{"compound": "Ag2InGaO4", "space_group": "P2/c", "system": "2 + 2 superlattice", "method": "GGA-PBEsol", "formation energy [eV atom⁻¹]": -1.20}
{"compound": "ordered Mg0.5Zn0.5SnSb2", "space_group": "P2221", "system": "2/2 SL", "method": "r2SCAN meta-GGA", "volume per atom [Å^3/atom]": 33.1}
{"compound": "Sr2CaMgCd2Sb2As2", "space_group": "Cm", "method": "r2SCAN meta-GGA", "volume per atom [Å^3/atom]": 28.0}
{"compound": "ordered Mo0.5W0.5Fe3", "space_group": "Amm2", "system": "1/1 SL", "method": "EAM (force field)", "Debye temperature from elastic constants [K]": 428.5}
{"compound": "FeNi5", "space_group": "Cmmm", "method": "EAM (force field)", "polycrystalline shear modulus in the Voigt-Reuss-Hill approximation [GPa]": 75.21, "E_Hill [GPa]": 196.1, "Poisson's ratio (Voigt–Reuss–Hill average)": 0.304, "longitudinal sound velocity v_l (polycrystalline) [km/s]": 5.516, "S-wave velocity of the polycrystalline material [km/s]": 2.928, "Debye temperature from elastic constants [K]": 437.8}
{"compound": "CuAu-ordered CuInS2", "space_group": "P-4m2", "method": "GGA-PBEsol", "polycrystalline shear modulus in the Voigt-Reuss-Hill approximation [GPa]": 26.50, "E_Hill [GPa]": 71.29, "C11 [GPa]": 124.4, "C12 [GPa]": 41.57, "C13 [GPa]": 65.08, "C33 [GPa]": 97.31}
{"compound": "NbMo2Ru3", "space_group": "P-6m2", "method": "r2SCAN meta-GGA", "D(E) averaged from about 0.4 eV below to about 0.4 eV above E_F [states/eV per atom]": 0.943}
{"compound": "cubic BaNbO3", "expt.": "a = 4.039 Å (diffraction)", "method": "r2SCAN meta-GGA", "density ρ [g/cm³]": 6.706, "average nearest-neighbor distance [angstrom]": 2.220, "cell parameter a [angstrom]": 4.100, "average distance from Nb to its 6 nearest neighbors [angstrom]": 2.050}
{"compound": "ordered TiMg0.5Zn0.5Ga", "space_group": "P-6m2", "system": "1/1 SL", "method": "r2SCAN+D3(BJ)-ATM", "formation energy [eV atom⁻¹]": -0.28}
{"compound": "CoIr2PdSi2Ge2", "space_group": "Pm", "system": "1/1 SL", "method": "SevenNet-l3i5 (machine-learned potential)", "polycrystalline shear modulus in the Voigt-Reuss-Hill approximation [GPa]": 35.37, "E_Hill [GPa]": 98.52, "highest Gamma-point phonon wavenumber of the calculated cell [1/cm]": 418.6, "Poisson's ratio (Voigt–Reuss–Hill average)": 0.393, "longitudinal sound velocity v_l (polycrystalline) [km/s]": 4.352, "S-wave velocity of the polycrystalline material [km/s]": 1.828}
{"compound": "TaTi", "space_group": "P4/nmm", "system": "2/2 SL", "method": "GGA-PBEsol", "D(E) averaged from about 0.4 eV below to about 0.4 eV above E_F [states/eV per atom]": 1.685}
{"compound": "LaCeAu2Sb2Bi2", "space_group": "Pmm2", "system": "1/1 SL", "method": "PBEsol+D3(BJ)", "remark": "doubtful: it includes the strain energy of another functional's geometry", "formation energy [eV atom⁻¹]": -0.71}
{"compound": "NbCoGe", "space_group": "Pnma", "method": "r2SCAN meta-GGA", "formation energy [eV atom⁻¹]": -0.44}
{"compound": "CuNi", "space_group": "P-6m2", "system": "3/3 SL", "method": "vdW-DF", "D(E) averaged from about 0.4 eV below to about 0.4 eV above E_F [states/eV per atom]": 1.005, "spin polarization near the Fermi level [%]": -49.03, "largest atomic spin magnetic moment [μB]": 0.597}
{"compound": "Sc2VPO8", "space_group": "I-4m2", "system": "1/1 SL", "method": "r2SCAN meta-GGA", "harmonic mean of the directional hole effective masses [m₀]": 5.194}
{"compound": "Te2As2S", "system": "sheet, two layers, parallel, Te over Te", "method": "HSE06+D3", "cell parameter a [angstrom]": 3.865, "average nearest-neighbor distance [angstrom]": 2.734, "thickness between the outermost atoms [angstrom]": 16.75, "center-to-center interlayer distance [angstrom]": 10.40}
{"compound": "Mg4Ru2CuAg", "space_group": "P4/mmm", "system": "2 + 2 superlattice", "method": "PET-OMAD-S (machine-learned potential)", "volume per atom [Å^3/atom]": 15.2}
{"compound": "Ca2Ni3CuGe2", "space_group": "P3m1", "method": "GGA-PBEsol", "volume per atom [Å^3/atom]": 17.3}
{"compound": "ordered Sn0.5Ge0.5SiC", "space_group": "I-4m2", "system": "1/1 SL", "method": "HSE06 hybrid DFT", "D(E) averaged from about 0.4 eV below to about 0.4 eV above E_F [states/eV per atom]": 0.193}
{"compound": "Lu2SbBi", "space_group": "R-3m", "method": "AM05", "remark": "doubtful: it includes the strain energy of another functional's geometry", "formation energy [eV atom⁻¹]": -0.84}
{"compound": "Ti6NbMoCu4", "space_group": "Pmmm", "system": "1/1 SL", "method": "r2SCAN meta-GGA", "calculated band gap [eV]": 0.00}
{"compound": "CdGeP2 (cadmium germanium phosphide)", "space_group": "R3m", "expt.": "CdGeP2 (I-42d): formation enthalpy = -97.2 kJ/mol", "method": "GGA-PBEsol", "formation energy [eV atom⁻¹]": 0.05}
{"compound": "ordered Cr2FeAl0.5Ga0.5", "space_group": "Pmmm", "system": "1/1 SL", "method": "SevenNet-0 (machine-learned potential)", "volume per atom [Å^3/atom]": 11.7}
{"compound": "Pb2Bi2S5", "system": "atomically thin sheet, bilayer, one layer rotated by 180°, S over deeper-lying S", "method": "r2SCAN meta-GGA", "calculated band gap [eV]": 1.09}